AlRh3 (P6_3/mmc), neutral antisite Al on the Rh sublattice (Al_Rh), 24-atom cell, Rh-rich by PET-OMat-S (machine-learned potential) => E_f 0.43 eV
Na3OCl (Pm-3m), neutral O interstitial, 40-atom cell by r²SCAN => total spin moment per cell 2 μ_B
BaCu2O5Y (P4/mmm), neutral vacancy on the O sublattice (V_O) (site 2 of 2), 36-atom cell by GGA-PBE => average nearest-neighbor outward relaxation at the defect site 0.187 Å, maximum change in position of a host atom 0.187 Å
hcp Al (P6_3/mmc), (10-10) surface, 12.3 Å film by GGA-PBE => computed band gap E_g 0.00 eV; vs observed: bulk Al (Fm-3m): band gap = 0 eV (a metal, no gap)
NbSe2, neutral vacancy on the Nb sublattice (V_Nb) in a sheet, 36-atom cell, Nb-rich by GGA-PBE (remark: doubtful: it includes the strain energy of another functional's geometry) => E_f 4.69 eV
Cd2HgS2Se (P3m1), (11-20) surface, 6.3 Å film by MACE-MPA-0 (machine-learned potential) => specific surface energy 0.27 J m-2
ordered AlP0.5As0.5 (P-4m2), neutral vacancy on the P sublattice (V_P), 64-atom cell by GGA-PBEsol => total spin moment per cell 1 μ_B, highest spin magnetic moment among all atomic sites 0.042 μ_B
AlGaO3 (R-3) by GW (G0W0@PBE) => computed band gap E_g 6.35 eV; vs observed: AlGaO3 (alloy, R-3c): band gap = 6.45 eV (film, XPS energy-loss onset)
Au2Mn (I4/mmm), (001) surface, 4.3 Å film by GGA-PBEsol => workfunction 4.84 eV
N4VZr3 (P4/mmm), Ta at the vanadium position (Ta_V), 1 in 4 by GGA-PBE => DOS within ~0.4 eV of E_F 0.341 states/eV per atom, spin polarization P close to the Fermi level -2.51 %, highest spin magnetic moment among all atomic sites 1.886 μ_B
MgCuO2 (Pmn21), (100) surface, 9.9 Å film by GGA-PBEsol => computed band gap E_g 0.00 eV
hafnon (HfO4Si), Ta at the Hf position (Ta_Hf), 1 in 6 by GGA-PBE => computed largest energy gap near the Fermi level 3.915 eV, computed ε(lowest unoccupied) − ε(highest occupied) 0.725 eV; vs observed: undoped HfO4Si (amorphous): band gap = 6.0 eV
PbS2Sn (Amm2), neutral antisite S on the Pb sublattice (S_Pb), 24-atom cell by LDA (remark: doubtful: the moment doesn't fit the electron count, so bands are partly filled on this k-mesh) => total spin moment per cell 1.038 μ_B, highest spin magnetic moment among all atomic sites 0.274 μ_B
AlNi2Sb (Pmn2_1) by GGA-PBE => a 3.863 Å, unit-cell edge length b 5.688 Å, cell length c 5.441 Å, ρ 7.393 g/cm3, average nearest-neighbour interatomic distance 2.482 Å, minimum nearest-neighbour distance 2.424 Å
Cs2CuF6 (Fm-3m), neutral Cs vacancy, 36-atom cell by LDA => total spin moment per cell 3 μ_B, highest spin magnetic moment among all atomic sites 0.312 μ_B
Cs2PSTi (P2/m), Ge at the P position (Ge_P), 1 in 5 by GGA-PBE => a 3.565 Å, unit-cell edge length b 11.84 Å, cell length c 3.764 Å, average bond length at the dopant site (4 nearest neighbors) 2.693 Å, relative variation of the volume per atom 1.049 %